Simulation summary

orthorhombic ordered Sn0.5Ge0.5O2 (Pmn2_1) ([100] axis strained uniaxially by +0.5%) was studied in DFT-PBE, where its me* equals 0.17 m0.
Within DFT-PBEsol, orthorhombic HfTaTiO6 (Imm2) is found to have a magnetic moment per atom of 0.11 μB per atom.
trigonal ordered Mg0.5Zn0.5O (P3m1) (+2% (0001) biaxial strain) was studied in rigid-ion Morse (force field), where its cell volume per atom equals 11.9 Å³/atom.
alpha-Ga2O3 (R-3c) was studied in DFT-PBEsol, where its direction-averaged hole mass mh (harmonic mean) equals 1.361 m0.
hexagonal SnZnO2 (P-6m2) was studied in DFT-r2SCAN, where its D(E) averaged from about 0.2 eV below to about 0.2 eV above EF equals 0.175 states/eV per atom and its ⟨vF⟩ equals 5.313 10⁵ m/s.
An atomically thin sheet of Sb2Se3 was studied in DFT-PBEsol, where its E_vac − E_VBM equals 5.16 eV.
Within DFT-PBE, cubic MgAl2 (Fd-3m) (+1.5% (001) biaxial strain) (remark: without LO-TO splitting) is found to have a highest-frequency Γ mode without LO–TO splitting of 425 cm^-1.
cubic LuDyFe4 (F-43m) (+1.2% (001) biaxial strain) was studied in DFT-PBEsol, where its magnetic moment per atom equals 0.14 μB per atom.
Within r2SCAN+D3(BJ), trigonal Zr3STe5 (P3m1) (-3% (0001) biaxial strain) is found to have a cell volume per atom of 28.2 Å³/atom.
Within DFT-PBE, monoclinic InGa2AlSb4 (Cm) ([100] axis strained uniaxially by +1%) is found to have a cell volume per atom of 31.8 Å³/atom.
rhombohedral Zr2CO (R-3m) (pressurized to 7.5 GPa) was studied in MACE-MPA-0 (machine-learned potential), where its cell volume per atom equals 12.3 Å³/atom.
Experiment gives unstrained MgSiO3 (P21/c) a volume of 10.61 Å³/atom (diffraction). clinoenstatite (MgSiO3) (P21/c) (-0.8% biaxial strain in the (010) plane) was studied in DFT-PBEsol, where its cell volume per atom equals 10.3 Å³/atom.
Within vdW-DF-cx, hexagonal MoFeB (P-62m) is found to have a D(E) averaged from about 0.2 eV below to about 0.2 eV above EF of 0.555 states/eV per atom, a spin polarization ratio near the Fermi energy of 4.43 % and a maximum local spin moment of 1.097 μ_B.
tetradymite-type Sb2SeTe2 (R-3m) (+2.25% (0001) biaxial strain) was studied in MACE-MPA-0+D3(BJ) (machine-learned potential), where its strain energy equals 4.787 meV atom⁻¹ and its average in-plane stress (tensile positive) equals 1.129 GPa.
Within optB88-vdW, cubic TiSiO4 (F-43m) is found to have a theoretical bandgap energy of 4.11 eV.
Within DFT-PBEsol, monoclinic InVSe4 (P2_1/c) ([010] axis strained uniaxially by +1%) is found to have a theoretical bandgap energy of 0.00 eV.